Calculated properties

ordered GaTe0.25Se0.5S0.25 [P3m1] by GW (G0W0 from PBEsol) → theoretical band-gap energy 1.3 eV
Ba2OTe [R-3m], under biaxial strain of -0.75% in the (11-20) plane by r2SCAN → theoretical band-gap energy 1.3 eV [experiment: unstrained Ba2OTe (P4/nmm): band gap = 2.93 eV (single crystal, optical absorption edge)]
AlSb [P63/mmc] by HSEsol → theoretical band-gap energy 0.0 eV [experiment: AlSb (F-43m): band gap = 1.58 eV (indirect)]
ordered Sn0.75Ge0.25Se2 [P2/m] by r2SCAN → theoretical band-gap energy 0.3 eV